DFT results

PET-MAD-S 1.6 (machine-learned potential) predicts that a (010) slab of monoclinic Sc6Se2S3 in C2/m, no. 12 (d_slab = 11.0 Å) has a surface energy per unit area of 1.1 J m⁻². TASK gives the point defect v_Cl⁰ (site 1 of 2) in rhombohedral Na2PbCdCl6 in R3, no. 146 (simulation box of 30 atoms) a total magnetic moment per cell of 1.004 μ_B and a max. atomic spin moment m_s of 0.310 μ_B. PBEsol gives the (010) surface of Hf2Se3 in P21/m (11.0 Å film) a surface energy per unit area of 0.9 J m⁻². r2SCAN+rVV10 predicts that O substituting for F (site 3 of 3) in K3Ni2F7 in I4/mmm (1 in 14) (remark: not the ground state) has a total magnetic moment per cell of 9 μ_B and a max. atomic spin moment m_s of 1.877 μ_B. HSE06 gives a (101) slab of tetragonal MoAl4 in I4/m, no. 87 (d_slab = 12.4 Å) an electronic DOS in a window of about ±0.2 eV centered on the Fermi energy of 0.363 states/eV per atom. PBEsol predicts that the (110) surface of PdNi3B2 in Fmm2 (5.6 Å film) has a WF of 5.0 eV. r2SCAN predicts that the point defect Va_V⁰ in cubic K2VBr6 in Fm-3m, no. 225 (simulation box of 36 atoms) (remark: doubtful) has an electronic DOS in a window of about ±0.4 eV centered on the Fermi energy of 0.628 states/eV per atom, a spin polarization ratio near the Fermi energy of 9.70 % and a total magnetic moment per cell of 5.171 μ_B. r2SCAN gives a (110) slab of orthorhombic CoNi2Te2 in Ibam, no. 72 (d_slab = 10.3 Å) an electronic DOS in a window of about ±0.2 eV centered on the Fermi energy of 0.710 states/eV per atom. ωB97X predicts that monoclinic K2NaGaI4 in P2/m, no. 10 has a computed largest gap near E_F of 8.118 eV and a computed E_LUMO − E_HOMO of 8.118 eV. r2SCAN gives a neutral vanadium antisite on the Nb site (site 4 of 4) in monoclinic NbVCo2Ge2 in Pm, no. 6 (simulation box of 48 atoms) a computed largest gap near E_F of 0.894 eV and a computed E_LUMO − E_HOMO of 0.894 eV. r2SCAN gives the point defect Se_Te⁰ in tetragonal Y2TeSe in P4mm, no. 99 (simulation box of 32 atoms) an average nearest-neighbor outward relaxation at the defect site of -0.113 Å and a maximum atomic displacement in the host lattice of 0.141 Å. PET-OMAD-S (machine-learned potential) gives a (100) slab of tetragonal NaCd2InS4 in I-42m, no. 121 (d_slab = 12.1 Å) a surface energy per unit area of 0.6 J m⁻². When undoped Cs2NaFeCl6 (cubic ordered double perovskite, Fm-3m) is measured, the band gap is 2.48 eV (single crystal, 90 K, optical absorption). DD-r2SCANH predicts that a neutral Cs interstitial in double perovskite Cs2NaFeCl6 in Fm-3m (30-atom cell) (remark: doubtful) has a computed largest gap near E_F of 1.354 eV. r2SCAN+D4 gives the point defect Te_P in trigonal BaAlP2O8 in P-3m1, no. 164 (25% Te substitution) an electronic DOS in a window of about ±0.4 eV centered on the Fermi energy of 0.371 states/eV per atom. rev-vdW-DF2 predicts that the (010) surface of Sr2ScNbO6 in P21/c (11.4 Å film) has a computed E_g (direct) of 2.911 eV. PET-OMat-S (machine-learned potential) gives triclinic Cu2HgSiS2Se2 in P1, no. 1 an average volume per atom of 21 A^3/atom. MACE-MPA-0 (machine-learned potential) predicts that a (111) slab of L12 Cu3Zn (d_slab = 8.4 Å) has a surface energy per unit area of 1.1 J m⁻². r2SCAN predicts that the point defect Ge_C in rhombohedral Zr8C3N4O in R-3m, no. 166 (1-in-6 replacement) has a ΔE_sub of 3.9 eV. MACE-MPA-0+D3(BJ) (machine-learned potential) gives monoclinic Li2Al2SeTe3 in C2, no. 5 a formation enthalpy of -0.8 eV/atom. HSE06 gives the point defect H_i⁰ in rhombohedral PdPbF6 in R-3m, no. 166 (simulation box of 32 atoms) (remark: doubtful: a hybrid seldom loses a moment, so this one has probably kept a false state from its start) a computed largest gap near E_F of 2.001 eV, a computed E_LUMO − E_HOMO of 0.000 eV, a total magnetic moment per cell of 0.000 μ_B and a max. atomic spin moment m_s of 0.000 μ_B. HSE06 predicts that tetragonal Hg2PoTe in P4/mmm, no. 123 has a computed E_g of 0.0 eV. LDA gives a (110) slab of tetragonal HfCu4Zn4 in I4/mmm, no. 139 (d_slab = 11.9 Å) an electronic DOS in a window of about ±0.2 eV centered on the Fermi energy of 0.447 states/eV per atom. r2SCAN-L predicts that the point defect Zn_Ni in monoclinic MgLaNi2Si2 in C2/m, no. 12 (1-in-8 replacement) has an electronic DOS in a window of about ±0.4 eV centered on the Fermi energy of 0.567 states/eV per atom. LDA predicts that the point defect Cl_S (site 10 of 10) in triclinic Ta3S5 in P1, no. 1 (10% Cl substitution) (remark: doubtful) has a total magnetic moment per cell of 0.000 μ_B and a max. atomic spin moment m_s of 0.000 μ_B. PBEsol gives a neutral Al vacancy in InAl2BN4 in P-42m (64-atom cell, from the pure elements) a formation enthalpy of 7.3 eV. optB88-vdW gives monoclinic Mn2SCl2 in C2/m, no. 12 a max. atomic spin moment m_s of 4.431 μ_B. PBEsol gives P substituting for C in Mn3ZnC in Pm-3m (14.3% P) an electronic DOS in a window of about ±0.4 eV centered on the Fermi energy of 0.892 states/eV per atom, a spin polarization ratio near the Fermi energy of -19.21 %, a total magnetic moment per cell of 37.53 μ_B and a max. atomic spin moment m_s of 1.711 μ_B. PBEsol predicts that the (001) surface of RuCoSi2 in P21 (9.2 Å film) has a net magnetic moment μ of 0.0 Bohr magnetons per atom. r2SCAN-L predicts that a neutral Au vacancy in Ca3LaAu4 in Im-3m (32-atom cell, from the pure elements) (remark: doubtful: it includes the strain energy of another functional's geometry) has a formation enthalpy of 1.6 eV. MS1 predicts that orthorhombic Sc5Si2Te in Fmmm, no. 69 has an electronic DOS in a window of about ±0.4 eV centered on the Fermi energy of 1.097 states/eV per atom. HSE06 gives monoclinic MgCdZnO3 in C2/m, no. 12 (remark: doubtful: it includes the strain energy of another functional's geometry) a formation enthalpy of -1.7 eV/atom. HSE06 predicts that the point defect v_Sc⁰ in rhombohedral ScAgTe2 in R3m, no. 160 (relative to the pure elements, supercell of 28 atoms) (remark: doubtful: it includes the strain energy of another functional's geometry) has a formation enthalpy of 5.9 eV.